In$_{4}$As$_{3}$P (P$\bar{4}$3m, #215) was studied in revTPSS, where its V/N equals 28.0 Å³ per atom.
RbNa$_{5}$S$_{6}$ (Amm2, #38) was studied in DFT-LDA, where its calculated E$_{g}$ equals 0.67 eV.
Within DFT-LDA, GeC$_{3}$O$_{8}$ (C2, #5) (+4.5% (001) biaxial strain) is found to have a calculated direct gap E$_{g}$,dir of 4.176 eV.
Ag$_{3}$Cu$_{3}$Sn$_{2}$ (Pm, #6) was studied in GGA-PBE, where its DOS within ~0.2 eV of E$_{F}$ equals 0.250 states/eV per atom.
Cd$_{2}$ZnCl$_{6}$ (P$\bar{3}$m1, #164) was studied in PBE+D3(BJ), where its V/N equals 23.8 Å³ per atom.
AgCoSbF$_{6}$ (P4$_{2}$nm, #102) was studied in PBE+U, where its formation energy from the elements equals -2.21 eV atom⁻¹.
Within GGA-PBE, WNbMo$_{2}$ (Fm$\bar{3}$m, #225) is found to have a Voigt–Reuss–Hill shear modulus of 110.6 GPa, a VRH Young's modulus of 288.9 GPa, an elastic tensor component C$_{11}$ of 444.3 GPa, an elastic tensor component C$_{12}$ of 151.2 GPa, an elastic tensor component C$_{44}$ of 91.46 GPa and a Poisson's ratio (Hill) of 0.306.
Within PBE+D3(BJ), AgCuBr$_{2}$ (P$\bar{4}$m2, #115) (same cell size and shape as AgCuCl$_{2}$) is found to have an average nearest-neighbour interatomic distance of 2.595 angstrom and a mean Br-site bond distance (CN = 4) of 2.595 angstrom.
Within GGA-PBEsol, a freestanding sheet of WSeTe (remark: without LO-TO splitting) is found to have a highest phonon wavenumber at q = 0 (without LO–TO splitting) of 276 cm-1.
KTaO$_{3}$ (R$\bar{3}$, #148) was studied in DFT-LDA (remark: doubtful: it includes the strain energy of another functional's geometry), where its formation energy from the elements equals -2.96 eV atom⁻¹. In experiments on KTaO3 (perovskite, Pm-3m), the formation enthalpy is -1408 kJ/mol (powder, calorimetry).
Si$_{2}$CO$_{6}$ (C2, #5) (-0.5% (001) biaxial strain) was studied in DFT-LDA, where its calculated E$_{g}$ equals 6.29 eV.
Within PBE+D3(BJ), ZrTi$_{2}$SnTe$_{8}$ (C2/m, #12) (-1.5% [010] uniaxial strain) is found to have a DOS within ~0.4 eV of E$_{F}$ of 0.518 states/eV per atom, a strain-induced change in total energy of 0.832 meV/atom and a tension-positive uniaxial stress of -0.640 GPa.
orthorhombic BaTiO$_{3}$ (+3% [010] uniaxial strain) was studied in r2SCAN0, where its calculated direct gap E$_{g}$,dir equals 5.442 eV. Experimentally, unstrained BaTiO3 (tetragonal, P4mm) has a smallest direct gap of 3.05 eV (single crystal, 298 K, from k^2 extrapolation, optical absorption edge).
Within PBE+D3(BJ), LiCH$_{3}$O$_{3}$ (Pna2$_{1}$, #33) (-0.5% (001) biaxial strain) (remark: doubtful) is found to have a hole effective mass (harmonic mean over directions) of 5.267 m0.
In$_{2}$FeF$_{4}$ (I4/mmm, #139) was studied in r2SCAN+rVV10 (remark: doubtful: it includes the strain energy of another functional's geometry), where its formation energy from the elements equals -1.93 eV atom⁻¹.
Within GGA-PBE, InAlO3 (R-3c) is found to have a calculated direct gap E$_{g}$,dir of 2.184 eV.